Crystal, Symmetry, System, Theory, Result, experiment
NiAs-type SnPt, "P6_3/mmc, #194", at 4 GPa, GGA-PBEsol, mean atomic volume 19.5 Å^3/atom, SnPt (P63/mmc) at ambient pressure: volume 19.91 Å³/atom (diffraction)
tetragonal zirconium(II) hydride, -, -, r²SCAN, (ρλ)_ab 19.84 10⁻¹⁶ Ω m²; product of resistivity and electron mean free path along the c direction 18.55 10⁻¹⁶ Ω m², -
rhombohedral LaRbS2, "R-3m, #166", -, PET-OMAD-S (machine-learned potential), E_form -1.79 eV atom⁻¹, -
CuAu-type In0.5Ga0.5P, -, -1% biaxial strain in the (001) plane, GW (G₀W₀@PBE), theoretical VBM–CBM gap 1.67 eV, unstrained In0.5Ga0.5P (phase not stated): band gap 1.8 eV